Computed values

Calculations on NaHCl2 in Pnnm (uniaxial [010] strain of +3%) with hybrid DFT (HSE06) yield a volume per atom of 21.7 A^3/atom.
With r2SCAN+SOC, we obtain for Ni2CuSn in Fm-3m (-3% biaxial strain in the (111) plane) a volume per atom of 12.5 A^3/atom. When unstrained Ni2CuSn (Fm-3m) is measured, the volume is 13.05 Å³/atom (diffraction).
With rVV10, we obtain for WMo2Te6 (tungsten molybdenum telluride) in C2/m a volume per atom of 26.8 A^3/atom.
Calculations on MgSiAsP in C2 (I212121 atomic arrangement) with SCAN yield a volume per atom of 21.9 A^3/atom.
With DFT (r2SCAN), we obtain for Na2LiFeH6 (sodium lithium iron hydride) in Fm-3m a volume per atom of 8.9 A^3/atom.
With GAM, we obtain for intermetallic Ir8Ga in I4/mmm a volume per atom of 14.4 A^3/atom.
With DFT (LDA), we obtain for CaOF in C2/m a volume per atom of 12.3 A^3/atom.
Calculations on WV2O6 (tungsten vanadium oxide) in P42/mnm (uniaxial [100] strain of +0.75%) with PET-OMat-S (machine-learned potential) yield a volume per atom of 11.3 A^3/atom. As measured, unstrained WV2O6 (P42/mnm) has a volume of 10.55 Å³/atom (diffraction).
Calculations on MgCdBe2S4 (magnesium cadmium beryllium sulfide) in P3m1 with DFT (r2SCAN) yield a volume per atom of 19.0 A^3/atom.
With BEEF-vdW, we obtain for barium cuprate in Cmmm (uniaxial [010] strain of +1.6%) a volume per atom of 16.2 A^3/atom.
Calculations on ordered In0.75Ga0.25As in Amm2 (+1.5% biaxial strain parallel to (001)) with DFT (r2SCAN) yield a volume per atom of 29.0 A^3/atom.
With DFT (PBEsol), we obtain for HgMgSeTe in Pmn21 a volume per atom of 30.3 A^3/atom.
Calculations on ordered In0.625Ga0.375Sb in C2/m with DFT (r2SCAN) yield a volume per atom of 26.5 A^3/atom.
With DFT (PBEsol), we obtain for LaCuSi in P4/nmm a volume per atom of 20.2 A^3/atom. As measured, LaCuSi (P63/mmc) has a volume of 21.41 Å³/atom (diffraction).
Calculations on SnTi3S8 (tin titanium sulfide) in R-3m with rev-vdW-DF2 yield a volume per atom of 20.6 A^3/atom.
With rVV10, we obtain for RhNi4 in I4/mmm (+2% biaxial strain in the (001) plane) a volume per atom of 12.1 A^3/atom.